| Compound | Symmetry | System | Functional | Mean atomic volume [Å^3/atom] | measured |
|---|---|---|---|---|---|
| orthorhombic silicon(IV) sulfide | - | +2% uniaxial strain parallel to [001] | MACE-MPA-0+D3(BJ) (machine-learned potential) | 24.5 | unstrained SiS2 (Ibam): volume = 24.65 Å³/atom (diffraction) |
| Sr2HfTiSe6 | P4mm | - | r2SCAN | 26.9 | - |